DFT results

compound; symmetry; system; functional; remark; volume [Å³ per atom]; expt.
orthorhombic Sr-Ca-Al compound SrCaAl2; Amm2; -; DFT (PBEsol); -; 28.6; -
TiSn2Se6; C2/m; -3% biaxial strain in the (001) plane; DFT (LDA); -; 22.6; -
cubic InAs (indium monoarsenide); Pa-3; -; GFN1-xTB (tight binding); -; 24.0; InAs (F-43m): volume 27.79 Å³/atom (diffraction)
trigonal Mo3S3Se2Te; P3m1; -0.8% axial strain in the [1-100] direction; GFN1-xTB (tight binding); doubtful: it relaxed to a cell whose proportions differ from the given one's by over 8%; 18.5; -
trigonal Mo-Pt-Au compound MoPt2Au2; P-3m1; -; EAM (force field); -; 16.0; -
rhombohedral CdAl4As4S; R3m; biaxially strained by +1% in the (10-10) plane; DFT (r2SCAN); -; 23.6; -
orthorhombic Li2GeSe3; Imm2; biaxially strained by -1% in the (001) plane; DFT (PBEsol); -; 23.0; -
magnesium aluminium oxide spinel; -; -0.8% axial strain in the [110] direction; DFT (PBEsol); -; 9.5; unstrained MgAl2O4 (Fd-3m): volume 9.87 Å³/atom (diffraction)
rhombohedral YZnPS; R-3m; -; HSE06+D3(BJ); -; 20.8; -
cubic TiSi (titanium monosilicide); Fm-3m; -; MS-B86bl; -; 16.6; -
tetragonal HfSiO4 (hafnium(IV) silicate); P4/nbm; -; optB86b-vdW; -; 9.6; HfSiO4 (I41/amd): volume 10.73 Å³/atom (diffraction)
hexagonal strontium gold antimonide SrAuSb; P-6m2; -; PET-MAD-S 1.6 (machine-learned potential); -; 28.3; SrAuSb (P63/mmc): volume 27.40 Å³/atom (diffraction)
Bi2PS; R-3m; -; DFT (r2SCAN); -; 25.0; -
rhombohedral Tl2Ga2Se3Te; R3m; -; rVV10; -; 30.5; -
Zn5S3Se2; R3m; -; PET-MAD-S 1.6 (machine-learned potential); -; 20.8; -
tetragonal GaAl2N2As; I-4m2; -; MS1; -; 14.3; -
Cd2Sb2O7; Fd-3m; -; PET-OMAD-S+D3(BJ) (machine-learned potential); -; 12.3; -
trigonal Si11C; P3m1; -; optPBE-vdW; -; 18.9; -
monoclinic InGaAl2SbAs3; Cm; -; PET-OMAD-S (machine-learned potential); -; 25.5; -
rhombohedral magnesium zinc oxide MgZn3O4; R-3m; -; DFT (PBEsol); -; 9.7; -
ferroelectric sodium nitrite; -; -; DFT (PBEsol); -; 13.3; volume 13.92 Å³/atom (diffraction)
Na2AcYS4; P2/m; -; r²SCAN+D3(BJ); -; 24.5; -
monoclinic AsS2; C2/m; -; DFT (LDA); -; 19.2; -
tetragonal strontium ruthenium rhodium arsenide SrRuRhAs2; I-4m2; -; vdW-DF2; -; 22.1; -
orthorhombic Cd-Pt-Ag-Au compound CdPtAgAu5; Immm; -; TM; -; 17.0; -
ZrCuAl; P63/mmc; -; DFT (LDA); -; 16.0; -
orthorhombic MgZn3SeTe3; Pmm2; -; DFT (PBEsol); -; 27.6; -
tetragonal gallium aluminum nitride Ga4AlN5; I-4m2; -; DFT (r2SCAN); -; 11.2; -
RbCu3SSe; P3m1; -; DFT (LDA); -; 23.6; -
TlYTe2; R3m; -; HISS; -; 35.1; -
monoclinic PbSnO3 (lead metastannate); C2/m; -; rVV10; -; 16.0; PbSnO3 (Fd-3m): volume 15.39 Å³/atom (diffraction)
Ba3V2O8; R-3m; -1.5% biaxial strain in the (0001) plane; BLYP; -; 16.7; unstrained Ba3V2O8 (R-3m): volume 15.79 Å³/atom (diffraction)